Calculated properties

AlB2-type HfB2 (P6/mmm) | SCAN | volume: 9.8 Å³ per atom [observed: volume 9.90 Å³/atom (diffraction)]
Sn2SiGe3 (P3m1) | DFT-PBEsol | volume: 26.1 Å³ per atom